First-principles data

Ag1 Al1 Ni2 (P3m1), -1.2% biaxial strain in the (10-10) plane | EAM (force field) | volume: 14.0 Å³ per atom
Al1 In1 N3 Sc1 (Imm2) | SevenNet-l3i5 (machine-learned potential) | volume: 11.1 Å³ per atom
In1 Sb1 Se3 (Cm), at 0.5 GPa | PBE+D3 (remark: doubtful: it relaxed to a cell whose proportions differ from the given one's by over 8%) | volume: 31.7 Å³ per atom
ordered In0.5Al0.5N (P3m1) | r2SCAN+rVV10 | volume: 12.9 Å³ per atom
Ba1 Nb2 O6 Sr1 (P4/mmm), -2.25% biaxial strain in the (001) plane | DFT (PBEsol) | volume: 12.9 Å³ per atom
ordered Cd0.5Zn0.5Te (P-4m2) | SCAN | volume: 31.4 Å³ per atom
ordered Mg0.125Zn0.875O (Pm), -1.6% biaxial strain in the (010) plane | rigid-ion Morse (force field) | volume: 11.5 Å³ per atom
beta′-ZnAg | RPBE | volume: 16.8 Å³ per atom; vs lab value: volume 15.72 Å³/atom (diffraction)
Ba1 Cs1 I3 (Pm-3m) | SevenNet-0+D3(BJ) (machine-learned potential) | volume: 57.4 Å³ per atom
Li2NiIn (F-43m), +1.2% biaxial strain in the (111) plane | DFT (PBEsol) | volume: 14.6 Å³ per atom
tetragonal PbTiO3 (P4mm), -1.6% biaxial strain in the (110) plane | DFT (PBEsol) | volume: 12.4 Å³ per atom; vs lab value: unstrained PbTiO3 (P4mm): volume 12.63 Å³/atom (diffraction)
zincblende GaAs (F-43m) | GFN1-xTB (tight binding) | volume: 24.1 Å³ per atom; vs lab value: volume 22.59 Å³/atom (diffraction)
chalcopyrite ZnSnAs2 | WC | volume: 25.4 Å³ per atom; vs lab value: volume 25.04 Å³/atom (diffraction)
Al1 N3 Sc2 (P-3m1), +2% uniaxial strain along [11-20] | PET-MAD-S 1.6 (machine-learned potential) | volume: 10.4 Å³ per atom
C1 Ge1 Pb1 Sn1 (P-4m2) | DFT (LDA) | volume: 21.6 Å³ per atom
ordered Mg0.4Zn0.6O (R3m) | rigid-ion Morse (force field) | volume: 11.8 Å³ per atom
Re1 Ta1 V1 (Imma) | DFT (PBEsol) | volume: 15.3 Å³ per atom
SrSnBi2 (I4/mmm), -0.8% uniaxial strain along [110] | PET-OMAD-S (machine-learned potential) | volume: 29.9 Å³ per atom
Ta2NbMoP4 (P3m1), +1.5% biaxial strain in the (0001) plane | PET-OMAD-S (machine-learned potential) | volume: 15.4 Å³ per atom
C1 Nb1 S1 Sc1 (R3m) | PET-OMat-S (machine-learned potential) | volume: 14.4 Å³ per atom
Ga1 In1 O3 (P63/mmc) | DFT (PBE) | volume: 12.0 Å³ per atom; vs lab value: volume 11.42 Å³/atom (diffraction)
Mn2 Pd1 Zn1 (P4/mmm) | SevenNet-l3i5 (machine-learned potential) (remark: doubtful: it relaxed to a cell whose proportions differ from the given one's by over 8%) | volume: 15.0 Å³ per atom
Ag3 Cu3 Sn2 (Pmm2), -1% biaxial strain in the (001) plane | DFT (LDA) | volume: 15.8 Å³ per atom
ordered Sn0.2Si0.8C (Imm2), +1% biaxial strain in the (001) plane | GFN1-xTB (tight binding) | volume: 11.7 Å³ per atom